tetragonal AlCuPt2(1 0 0) (space group No. 139), thickness t = 8.0 Å; DFT-HSE06; calculated E_gap: 0.00 eV
Nb3Rh (space group Fm-3m), (110) surface, 9.0 Å film; HISS+SOC; calculated E_gap: 0.00 eV [experimental value: bulk Nb3Rh (Pm-3n): band gap = 0 eV (a metal, no gap)]
Ti6C5, (110)-cut slab, thickness ≈ 9 Å, Hf substituted for the outermost Ti; DFT-HSE06; calculated E_gap: 0.00 eV
CdSn3Te4 (space group P4/mmm); DFT-PBEsol; calculated E_gap: 0.00 eV [experimental value: CdSn3Te4 (rock salt, Fm-3m): optical gap = 0.8 eV (film, 298 K, direct, approximate, optical transmission)]
cubic Ga2Sc6N(1 1 1) (space group No. 225), thickness t = 20.1 Å; HSEsol; calculated E_gap: 0.00 eV
cubic PtGa2In6O8 (space group No. 225); DFT-HSE06; calculated E_gap: 1.60 eV
rhombohedral Mg2SeTe(11-20) (space group No. 166), thickness t = 6.0 Å; PBEsol+D4; calculated E_gap: 0.00 eV
La3Co2Ge4 (space group C2/m), (010) surface, 6.2 Å film; HISS; calculated E_gap: 0.00 eV
cubic In2Ir(1 1 0) (space group No. 225), thickness t = 8.9 Å; v2-sregTM; calculated E_gap: 0.00 eV
InCaN, (100)-cut slab, thickness ≈ 11 Å, indices referred to the ordered cell, Tl substituted for the outermost In; DFT-HSE06; calculated E_gap: 0.00 eV
monoclinic PtSeTe (space group No. 11); OFR2; calculated E_gap: 0.00 eV
cubic YNaRbCsCl6 (space group No. 216); HSE06@PBE; calculated E_gap: 6.64 eV